Simulation summary

LAK predicts that RuSi₃Sr [I4mm] (cell parameters taken from SrRuGe₃) has an average DOS within approximately ±0.2 eV of the Fermi level of 0.543 states/eV per atom.
DFT (LDA) gives W2IrNi [Pmm2] an average DOS within approximately ±0.2 eV of the Fermi level of 0.654 states/eV per atom and a ⟨vF⟩ of 4.304 10⁵ m/s.
hybrid DFT (HSE06) gives Al₃MnRh₂ [P4/mmm] ((001) in-plane biaxial strain of +0.75%) an average DOS within approximately ±0.2 eV of the Fermi level of 0.224 states/eV per atom, a spin polarization near the Fermi level of -26.00 %, a maximum local spin moment of 3.713 μB, a strain energy of 1.334 meV/atom and a direction-averaged in-plane stress σip (positive for tension) of 1.874 GPa.
MS-PBEl predicts that Fe5Ga [Cmmm] (-0.8% biaxial strain in the (001) plane) has an average DOS within approximately ±0.2 eV of the Fermi level of 0.605 states/eV per atom, a spin polarization near the Fermi level of -20.33 % and a maximum local spin moment of 2.571 μB.
MVS predicts that CuMoTi₂ [Fm-3m] has an average DOS within approximately ±0.2 eV of the Fermi level of 0.775 states/eV per atom and a ⟨vF⟩ of 3.675 10⁵ m/s.
Experimentally, Al (Fm-3m) has a plasma energy of 14.9 eV and a product of resistivity and mean free path of 7.6 10⁻¹⁶ Ω m² (single crystal, by Fuchs' model, residual resistivity against thickness). DFT (r2SCAN) predicts that aluminum (Al) has an average DOS within approximately ±0.2 eV of the Fermi level of 0.351 states/eV per atom, a ⟨vF⟩ of 15.38 10⁵ m/s, a Drude ħω_p (rms average over x, y and z) of 12.39 eV and a direction-averaged ρλ of 5.251 10⁻¹⁶ Ω m².
r²SCAN+rVV10 predicts that Ir₃Nb [P6₃/mmc] (cell parameters taken from WIr₃) (remark: doubtful) has an average DOS within approximately ±0.2 eV of the Fermi level of 0.320 states/eV per atom.
hybrid DFT (HSE06) gives TiMo3CN3 [Pm-3m] an average DOS within approximately ±0.2 eV of the Fermi level of 0.463 states/eV per atom, a Hill shear modulus of 148.4 GPa, an E_VRH of 391.5 GPa, an elastic modulus C11 of 748.8 GPa, an elastic modulus C12 of 165.4 GPa and an elastic modulus C44 of 91.04 GPa.